DFT results

compound & space group & case & theory & remark & result & lab value \\
\hline
Ca$_4$TlPb$_3$ & Im-3m & - & r2SCAN & - & net magnetic moment μ 0.00 Bohr magnetons per atom & - \\
CdInPS & R3m & - & HSE06 & - & n-type Fermi surface complexity factor N$_v$*K* from HSE06 0.9; smallest principal electron effective mass (HSE06) 0.13 m_0; effective mass m* of electrons along the axis of largest mass from the HSE06 hybrid functional 0.13 m_0; min[E$_{CB2}$(k) − E$_{CB1}$(k)] for k near the CBM (HSE06) 1.2 eV; assured Fermi surface complexity factor for electrons from HSE06 0.9; assured electron density-of-states effective mass (HSE06) 0.12 m_0 & - \\
KTiSiO$_4$F & Pna2$_1$ & - & r2SCAN & - & formation energy from the elements -3.12 eV atom⁻¹ & - \\
YBiZrO$_5$(10-14) & R3m & - & r2SCAN+rVV10 & may be polar & surface energy 0.92 J m⁻² & - \\
HfZr3N4 & P-3m1 & - & r2SCAN & - & B$_0$ 260 GPa & - \\
Be$_4$SeS$_3$(210) & P-43m & - & r2SCAN+rVV10 & - & surface energy 1.40 J m⁻² & - \\
MgAl$_2$SiAs$_4$ & I-4 & - & r2SCAN+rVV10 & - & net magnetic moment μ 0.00 Bohr magnetons per atom & - \\
Ti$_3$SnO$_8$ & Immm & - & r2SCAN & - & conduction-band effective mass 1.05 m_0 & - \\
Ge$_4$Te$_3$Se & R-3m & - & r2SCAN+rVV10 & - & average volume per atom 27.4 Å^3/atom & - \\
Li$_4$W$_3$O$_8$ & R3m & - & PBEsol & - & average volume per atom 9.4 Å^3/atom & - \\
Hf$_3$C$_2$N & I4/mmm & - & r2SCAN & - & shear modulus of elasticity 206 GPa; Young's modulus 489 GPa & - \\
chalcopyrite LiGaTe$_2$ & - & - & a learned potential, harmonic, on a structure that the potential relaxed and DFT didn't & - & MLIP-predicted lowest ω$_{opt}$(Γ) (< 0 if imaginary) 50 cm-1; ω$_{max}$(Γ) (MLIP, no LO-TO splitting) 336 cm-1; lowest cell-doubling zone-boundary phonon frequency (MLIP, imaginary modes shown as negative) 32 cm-1; most negative phonon frequency (MLIP, 0 if no imaginary modes) 0 cm-1; highest phonon frequency from a machine-learned interatomic potential 355 cm-1; ⟨ω$_{ph}$⟩ (ML potential) 173 cm-1 & highest zone-centre phonon 340 cm⁻¹ (Raman and infrared spectra) \\
Y3CP & C2/m & - & r2SCAN & - & formation energy from the elements -0.94 eV atom⁻¹ & - \\
IrInAs & F-43m & - & r2SCAN & - & average volume per atom 19.7 Å^3/atom & - \\
Na8CaPd & Cmcm & (111) surface & r2SCAN & - & E$_{vac}$ − E$_F$ 2.90 eV & - \\
BaLa$_2$O$_4$ & Fd-3m & - & r2SCAN & - & formation energy from the elements -3.41 eV atom⁻¹ & - \\